DFT results

According to PET-MAD-S 1.6 (machine-learned potential), ordered ZnSe<sub>0.625</sub>S<sub>0.125</sub>Te<sub>0.25</sub> [#22] (remark: without LO-TO splitting) has a highest-frequency Γ mode without LO–TO splitting of 235 1/cm.

Experimentally, unstrained BaTiO3 (tetragonal perovskite, P4mm) has a highest zone-centre phonon of 520 cm⁻¹ (powder, 300 K, Raman spectroscopy). At the GGA-PBEsol level, cubic barium titanate [#221] (applied [001]–[110] shear of +3%) (remark: without LO-TO splitting) shows a highest-frequency Γ mode without LO–TO splitting of 480 1/cm.

At the GGA-PBEsol level, matlockite-type BaFBr [P4/nmm] (remark: without LO-TO splitting) shows a highest-frequency Γ mode without LO–TO splitting of 264 1/cm.

At the GGA-PBEsol level, Au<sub>2</sub>PdY<sub>4</sub>Zn [#166] (remark: without LO-TO splitting) shows a highest-frequency Γ mode without LO–TO splitting of 164 1/cm.

According to PET-OMat-S (machine-learned potential), GeRu<sub>2</sub> [#194] (remark: without LO-TO splitting) has a highest-frequency Γ mode without LO–TO splitting of 249 1/cm.

At the HSE06+D3(BJ) level, C<sub>16</sub>H<sub>4</sub>F<sub>6</sub>P<sub>2</sub>Se<sub>2</sub> [#2] (remark: without LO-TO splitting) shows a highest-frequency Γ mode without LO–TO splitting of 3252 1/cm.

According to GGA-PBEsol, marcasite iron ditelluride [#58] (remark: without LO-TO splitting) has a highest-frequency Γ mode without LO–TO splitting of 280 1/cm.

According to EAM (force field), Ag<sub>3</sub>Co<sub>3</sub>W<sub>2</sub> [#38] (remark: without LO-TO splitting) has a highest-frequency Γ mode without LO–TO splitting of 233 1/cm.

According to MACE-MPA-0 (machine-learned potential), BiO<sub>5</sub>Tl<sub>2</sub> [#15] (remark: without LO-TO splitting) has a highest-frequency Γ mode without LO–TO splitting of 483 1/cm.

At the PET-MAD-S 1.6 (machine-learned potential) level, Hf<sub>2</sub>RhZn<sub>3</sub> [#99] (remark: without LO-TO splitting) shows a highest-frequency Γ mode without LO–TO splitting of 196 1/cm.

At the SevenNet-0 (machine-learned potential) level, N<sub>6</sub>SSb<sub>4</sub> [#58] (remark: without LO-TO splitting) shows a highest-frequency Γ mode without LO–TO splitting of 794 1/cm.

According to GGA-PBEsol, CaCdCu<sub>4</sub>O<sub>6</sub> [#11] (remark: without LO-TO splitting) has a highest-frequency Γ mode without LO–TO splitting of 609 1/cm.

According to GGA-PBEsol, In<sub>4</sub>IrPt<sub>3</sub>Sr<sub>2</sub> [#115] (remark: without LO-TO splitting) has a highest-frequency Γ mode without LO–TO splitting of 198 1/cm.

According to GGA-PBEsol, NiSi<sub>2</sub>Zr [#63] (remark: without LO-TO splitting) has a highest-frequency Γ mode without LO–TO splitting of 502 1/cm.

According to PET-OMat-S (machine-learned potential), Ag<sub>4</sub>Ga [#121] (remark: without LO-TO splitting) has a highest-frequency Γ mode without LO–TO splitting of 224 1/cm.

According to GGA-PBEsol, AlGaIrNi [#216] (remark: without LO-TO splitting) has a highest-frequency Γ mode without LO–TO splitting of 309 1/cm.

According to SevenNet-l3i5 (machine-learned potential), Ga<sub>2</sub>S<sub>2</sub>Te [#71] (remark: without LO-TO splitting) has a highest-frequency Γ mode without LO–TO splitting of 290 1/cm.

At the r2SCAN meta-GGA level, InNi<sub>2</sub>U [#225] (remark: without LO-TO splitting) shows a highest-frequency Γ mode without LO–TO splitting of 160 1/cm.

At the optPBE-vdW level, RbBiSTe [R3m] (remark: without LO-TO splitting) shows a highest-frequency Γ mode without LO–TO splitting of 198 1/cm.

At the SevenNet-l3i5 (machine-learned potential) level, Co<sub>6</sub>IrPt [#123] (remark: without LO-TO splitting) shows a highest-frequency Γ mode without LO–TO splitting of 254 1/cm.

At the r2SCAN meta-GGA level, AlCu<sub>2</sub>Ti [#123] (remark: without LO-TO splitting) shows a highest-frequency Γ mode without LO–TO splitting of 293 1/cm.

According to MACE-MPA-0 (machine-learned potential), Ba<sub>2</sub>BiO<sub>2</sub>SbTe<sub>3</sub> [#8] (remark: without LO-TO splitting) has a highest-frequency Γ mode without LO–TO splitting of 560 1/cm.

At the GGA-PBEsol level, Sr3NbN3 [Cmcm] (remark: without LO-TO splitting) shows a highest-frequency Γ mode without LO–TO splitting of 744 1/cm.

At the MACE-MPA-0 (machine-learned potential) level, VGa2 [Fddd] (remark: without LO-TO splitting) shows a highest-frequency Γ mode without LO–TO splitting of 227 1/cm.